HSE06+D3(BJ) run on INU (space group P4/nmm) finished: volume = 22.8 Å³/atom; vs experimental value: volume = 24.43 Å³/atom (diffraction)